Simulation summary

crystal; space group; system; functional; remark; result; expt.
Hf2TiCoV4Ge4; Amm2, no. 38; at p = 5 GPa; SG4; -; density of states within about 0.4 eV of the Fermi level 0.731 states/eV per atom; -
nickel telluride NiTe; R3m, no. 160; -; r2SCAN; -; lowest optical phonon at the zone centre (negative if imaginary) 99.92 cm⁻¹; -
ferruccite (NaBF4); Cmcm, no. 63; at p = 3 GPa; HSE06; -; "lattice constant a 6.660 Å; lattice constant b 6.023 Å; lattice constant c 6.677 Å; density 2.723 g/cm³; mean distance to the nearest neighbour 1.535 Å; shortest distance from F to its first shell of neighbours 1.392 Å"; "NaBF4 (Cmcm): a = 6.842, b = 6.272, c = 6.795 Å (293 K, synchrotron powder XRD, on the paper's own axes); NaBF4 (orthorhombic, Cmcm) at ambient pressure: density 2.47 g/cm³"
RbKSe; F-43m; -; DD-r2SCANH; -; calculated smallest direct gap 4.125 eV; -
Ba-Mg-Pt compound BaMg2Pt; R3m, no. 160; -; MS-PBEl; doubtful: it includes the strain energy of another functional's geometry; formation energy -0.5 eV/atom; -
beryllium cadmium telluride BeCd2Te3; P3m1, no. 156; -; r2SCAN; without LO-TO splitting; highest zone-center phonon 472 cm-1; -
NiAuIn; Imma; +2% uniaxial strain along [010]; HISS+SOC; -; calculated band gap 0.0 eV; -
Mn-Rh-Al compound MnRh2Al3; P4/mmm, no. 123; (001) in-plane biaxial strain of +1.5%, no out-of-plane cell relaxation; PBEsol; -; calculated band gap 0.0 eV; -
S; Cmme, no. 67; at p = 1 GPa; rVV10; -; lowest optical phonon at the zone centre (negative if imaginary) 89.39 cm⁻¹; -
SbCoF6; R-3, no. 148; -; PBEsol; without LO-TO splitting; highest zone-center phonon 459 cm-1; -
Zr-Au-Zn compound ZrAuZn2; Fm-3m, no. 225; -; HSEsol+SOC; -; calculated band gap 0.0 eV; -
Zn3SSeTe; Imm2; -; PBEsol; -; electron effective mass 0.11 m_e; -
potassium thallium iodide KTlI2; R3m, no. 160; at the lattice parameters of RbTlI2; r2SCAN; -; "mean distance to the nearest neighbour 3.603 Å; mean distance from the K site to its 6 nearest neighbours 3.648 Å"; -
TiGeO4; I-4m2; -3.6% biaxial strain in the (110) plane, other dimensions held; HISS; -; lowest optical phonon at the zone centre (negative if imaginary) 206.9 cm⁻¹; -
SrCaCu2Si2; P4mm; -; HSE06; -; "density of states within about 0.2 eV of the Fermi level 0.383 states/eV per atom; shear modulus (Hill average) 36.07 GPa; Young's modulus (Hill average) 88.48 GPa; elastic constant C11 129.5 GPa; elastic constant C12 16.09 GPa; elastic constant C13 35.12 GPa"; -
Ta-Ru-Ni-Co compound Ta2Ru2NiCo3; C2/m, no. 12; -; r2SCAN+SOC; -; density of states within about 0.2 eV of the Fermi level 0.853 states/eV per atom; -
ordered Cd0.75Hg0.25S0.5Te0.5; P3m1, no. 156; uniaxial [0001] strain of +2%; LDA; -; volume 29 Å³/atom; -
AlB2N3; P-4m2, no. 115; biaxially strained by +1% in the (001) plane; HSE06; -; "lattice constant a 2.726 Å; lattice constant c 11.78 Å; density 3.439 g/cm³; mean distance to the nearest neighbour 1.665 Å; shortest distance from Al to its first shell of neighbours 1.814 Å; longest distance from Al to its first shell of neighbours 1.823 Å"; -
ordered Sn0.4Si0.6; Imm2, no. 44; -; r2SCAN; -; "density 4.177 g/cm³; mean distance to the nearest neighbour 2.518 Å; lattice constant a 4.141 Å; lattice constant b 4.171 Å; lattice constant c 29.62 Å; mean distance from the Sn site to its 4 nearest neighbours 2.627 Å"; -
Zr-Al compound ZrAl2; P6/mmm, no. 191; -; PBEsol; -; "density of states within about 0.4 eV of the Fermi level 0.467 states/eV per atom; highest zone-centre vibration of the computed cell 413.3 cm⁻¹"; -
Ta-Cr-Ru compound Ta2CrRu; Fm-3m, no. 225; -; PBEsol; without LO-TO splitting; highest zone-center phonon 272 cm-1; -
Hf-W-Au compound HfWAu8; Cmmm, no. 65; -; PET-MAD-S 1.6 (machine-learned potential); without LO-TO splitting; highest zone-center phonon 166 cm-1; -
brownmillerite Sr2In2O5; Ima2, no. 46; biaxially strained by +2.4% in the (100) plane; mBJ; -; calculated band gap 2.8 eV; -
SnSiC; P-3m1; -1.5% uniaxial strain along [1-100]; rVV10; -; density of states within about 0.2 eV of the Fermi level 0.110 states/eV per atom; -
Ni-Cu-In compound NiCuIn4; P4/mmm, no. 123; at p = 1.5 GPa; PBEsol; -; density of states within about 0.2 eV of the Fermi level 0.345 states/eV per atom; -
Cu-Ga-Al compound CuGaAl; P4/nmm, no. 129; -; PBEsol; -; resistivity at 300 K 6 μΩ cm; -
Al4AsS3; I4/mmm; +3.6% uniaxial strain along [001]; HSE06; -; calculated band gap 0.0 eV; -
Sn2GeSi7; R3m; -; r2SCAN; doubtful: the gap is so narrow that the bands may be inverted; electron effective mass 0.30 m_e; -
VIrGa; I4mm; -; LDA; doubtful: it includes the strain energy of another functional's geometry; formation energy -0.4 eV/atom; -
SrGeAs2O8; C2/m, no. 12; -; PBEsol; -; elastic Debye temperature 442.7 K; -
PbGe2Si5; Pmm2, no. 25; -; PBEsol; -; bulk modulus 73 GPa; -
lead tin telluride Pb5SnTe6; C2/m, no. 12; biaxially strained by +1.5% in the (100) plane; r2SCAN; -; lowest optical phonon at the zone centre (negative if imaginary) -36.28 cm⁻¹; -